Crystal, Space group, Case, expt., Method, Remark, Result
hexagonal cadmium sulphide, -, strained +6.75% in shear between [0001] and [11̄00], "CdS (F-43m): highest zone-centre phonon 246 cm⁻¹ (film, 4.1 nm, 100 K, in situ resonant Raman)", PBE, without LO-TO splitting, highest Γ-point phonon frequency 279 cm-1
Sn2S3Se, -, "sheet, +6% uniaxial strain along a shortest lattice vector, other dimensions held", -, PBEsol, -, calculated lowest direct band-gap energy E_dir 1.036 eV
tetragonal ordered Ba₃Si₀.₅Ge₀.₅O₅, "I4̄2m, no. 121", -, -, rigid-ion Morse (force field), -, volume 17.3 Å^3/atom
monoclinic PtSn₂Nb₂S₁₀, "Cm, no. 8", -, -, PBE+D3(BJ), -, volume 21.0 Å^3/atom
orthorhombic ordered NiGe₀.₅Si₀.₅, "Pmc2₁, no. 26", -, -, PBE, -, volume 13.0 Å^3/atom
trigonal ordered InTe₀.₂₅Se₀.₂₅S₀.₅, "P3m1, no. 156", +3% biaxial (0001) strain at constant perpendicular cell length, -, PBE+D3(BJ), -, strain energy per atom 12.45 meV atom⁻¹; half-trace of the in-plane stress tensor (compression negative) 2.124 GPa
tetragonal MnCoFe₃Ni₃, "P4̄m2, no. 115", -, -, PBE, not the ground state, volume 11.5 Å^3/atom
monoclinic CaMnF₅, "C2/c, no. 15", -, -, r2SCAN, -, net spin moment 0.00 μ_B/atom
cubic Sr₂ZrSnO₆, "Fm3̄m, no. 225", -, -, MACE-MPA-0 (machine-learned potential), -, bulk modulus 148 GPa
hexagonal WReSe₄, "P6̄m2, no. 187", pressurized to 2 GPa, -, PBE+D3(BJ), -, density of electronic states g(E) within roughly 0.2 eV on either side of the Fermi level 0.527 states/eV per atom
rhombohedral zinc germanium nitride, "R3m, no. 160", -, "ZnGeN2 (orthorhombic, Pna21): band gap 3.3 eV (direct)", PBE0, -, calculated energy gap 1.03 eV
hexagonal ordered Si₀.₅Sn₀.₅, "P6₃mc, no. 186", +1% uniaxial deformation along [11̄00], -, PBEsol, -, strain energy per atom 0.863 meV atom⁻¹; stress along the uniaxial loading direction (positive for tension) 0.980 GPa
BiSbSe2Te, -, sheet, -, LDA, -, conduction band minimum below the vacuum level 5.03 eV
trigonal Ga₂AlP₃, "P3m1, no. 156", +1.2% biaxial strain parallel to (0001), -, GFN1-xTB (tight binding), -, strain energy per atom 2.854 meV atom⁻¹; half-trace of the in-plane stress tensor (compression negative) 1.716 GPa
cubic FeMn₃, "Pm3̄m, no. 221", -, -, AM05, doubtful, density of electronic states g(E) within roughly 0.2 eV on either side of the Fermi level 1.457 states/eV per atom; Fermi velocity averaged over the Fermi surface 3.108 10⁵ m/s
rhombohedral lead(II) bromide, "R3̄m, no. 166", -, "PbBr2 (Pnma): band gap 4.1 eV (8 K, two-photon excitation spectroscopy)", HSE06, -, calculated energy gap 3.37 eV
LiNbO3, C2/m, +0.5% biaxial strain in the (001) plane, -, PBE, doubtful, electron effective mass 3.34 m0
tetragonal W₂MnFe, "P4/mmm, no. 123", constrained to the V₂MnFe lattice, -, LAK, -, density of electronic states g(E) within roughly 0.2 eV on either side of the Fermi level 0.639 states/eV per atom; degree of spin polarisation around EF 20.06 %; highest spin magnetic moment among all atomic sites 2.103 μB
beta-cesium chloride, -, -, -, PBEsol, doubtful, hole effective mass (harmonic mean over directions) 1.800 m0
monoclinic PtPd₂CoSi₄, "Pm, no. 6", -, -, SevenNet-l3i5 (machine-learned potential), without LO-TO splitting, highest Γ-point phonon frequency 392 cm-1
rhombohedral ordered In₀.₅GaAl₀.₅Se₃, "R3, no. 146", -1% uniaxial deformation along [0001], -, LDA, -, calculated energy gap 0.00 eV
monoclinic TiGeSi, "C2/c, no. 15", -, -, PET-OMAD-S (machine-learned potential), -, volume 14.6 Å^3/atom
ScInN2, C2/m, "+2.4% uniaxial strain along [001], other dimensions held", -, PET-MAD-S 1.6 (machine-learned potential), -, strain energy per atom 7.301 meV atom⁻¹; stress along the uniaxial loading direction (positive for tension) 8.064 GPa
MoWTe4, P-6m2, -, -, rVV10, -, elastic stiffness constant C33 50.43 GPa; elastic stiffness constant C44 16.86 GPa; ν_VRH 0.221